Simulation summary

Q: What does DFT-r2SCAN give for a neutral In vacancy (site 1 of 3) in ordered In0.75Ga0.25P (space group Cm) (32-atom cell) (remark: doubtful: the moment doesn't fit the electron count, so bands are partly filled on this k-mesh)?
A: The net spin moment of the cell is 1.518 μB and the largest spin moment on one atom is 0.241 μB.

Task: estimate the DFT-PBEsol result for the (11-20) surface of BeZn3S3Se (space group R3m) (9.4 Å film).
Answer: surface energy 0.41 J/m²

Task: estimate the DFT-PBEsol result for Nb at the Ti position in ordered Hf0.5Ti0.5O2 (space group I-4m2) (1 in 5).
Answer: lattice constant a 3.903 Å, lattice constant c 10.08 Å, mean distance from the doped site to its 6 nearest neighbours 1.995 Å and change in volume per atom 1.428 %

Q: What does DFT-PBE give for Be3ZnO4 (space group Amm2)?
A: The mean electron effective mass is 0.46 electron masses.

Q: What does DFT-PBEsol give for YScAlInN4 (space group Pmm2)?
A: The volume is 11.8 Å³ per atom.

Q: What does DFT-PBE give for AuIn2Sn2 (0 0 1) (space group C2/m) (19.1 Å film)?
A: The work function is 3.96 eV.

Task: estimate the DFT-PBE result for ZrMoP2 (11-20) (space group P-6m2) (4.9 Å film) (remark: doubtful: it includes the strain energy of another functional's geometry).
Answer: surface energy 1.94 J/m²

Q: What does AM05 give for Pd2As (space group P-62m)?
A: The density of states within about 0.4 eV of the Fermi level is 0.511 states/eV per atom.

Task: estimate the DFT-PBE result for MgAl2N2 (11-20) (space group R-3m) (6.1 Å film).
Answer: electron affinity 3.08 eV

Q: What does HSE06@PBE give for AlBN2 (11-20) (space group P3m1) (5.7 Å film)?
A: The calculated band gap is 3.56 eV.

Q: What does DFT (LDA) give for a thin (11-20)-oriented layer of AuAg (about 9 Å thick ({110} on the underlying cubic axes), with Mg for the outermost Ag)?
A: The calculated band gap is 0.00 eV.

Task: estimate the DFT-PBE result for titanium monosilicide (0 1 0) (space group Cmmm) (12.5 Å film).
Answer: density of states within about 0.2 eV of the Fermi level 0.687 states/eV per atom

Task: estimate the DFT (LDA) result for the (11-20) surface of GeSiCSn (space group P3m1) (3.7 Å film) (remark: doubtful: it includes the strain energy of another functional's geometry).
Answer: surface energy 0.92 J/m²

Task: estimate the DFT-PBE result for C at the N position in zinc-blende gallium(III) nitride (1 in 16).
Answer: lattice constant a 4.559 Å, mean distance from the doped site to its 4 nearest neighbours 1.971 Å and change in volume per atom 0.678 %

Q: What does DFT-PBE give for neutral vanadium on the Ta site in Ta2VOs (space group Fm-3m) (32-atom cell)?
A: The density of states within about 0.4 eV of the Fermi level is 0.679 states/eV per atom.

Q: What does PBE+D3(BJ) give for As2SSe2 (space group Cm)?
A: The mean spacing of the layers is 6.561 Å.

Q: What does DFT-PBE give for a neutral Cu interstitial in MgZnO2 (space group Cm) (32-atom cell, from the pure elements)?
A: The formation energy is 3.65 eV.

Q: What does PBE+D3(BJ)-ATM give for rock-salt potassium chloride (1 1 0) (space group Fm-3m) (11.3 Å film)?
A: The ionization potential is 5.77 eV.
Experiment gives KCl (Fm-3m) an ionisation energy of 8.6 eV (slow-electron absorption).

Task: estimate the DFT-PBEsol result for a thin (001)-oriented layer of Mn2Fe3 (about 13 Å thick ({310} on the underlying cubic axes), with Ti for the outermost Mn) (remark: doubtful).
Answer: net magnetic moment 1.31 μB per atom

Task: estimate the DFT-PBE result for Si at the B position in calcite-type indium orthoborate (space group R-3c) (12.5% Si).
Answer: calculated widest gap near the Fermi level 2.150 eV and calculated gap between filled and empty levels 0.000 eV
Experiment gives undoped InBO3 (R-3c) a band gap of 5.4 eV (powder).

Q: What does HSE06@PBE give for zinc-blende tin carbide (1 1 0) (space group F-43m) (5.3 Å film, hydrogen-capped)?
A: The calculated band gap is 3.06 eV.

Q: What does DFT (LDA) give for neutral Sb on the In site in zinc-blende indium(III) antimonide (space group F-43m) (32-atom cell, Sb-rich) (remark: doubtful: it includes the strain energy of another functional's geometry)?
A: The formation energy is 0.99 eV.

Task: estimate the MACE-MPA-0 (machine-learned potential) result for GeCSi6 (0 1 0) (space group Cm) (5.5 Å film).
Answer: surface energy 1.05 J/m²

Task: estimate the PBEsol0 result for a neutral Sb vacancy (site 2 of 3) in GeBiSb3Te7 (space group P3m1) (36-atom cell).
Answer: calculated widest gap near the Fermi level 0.609 eV and calculated gap between filled and empty levels 0.000 eV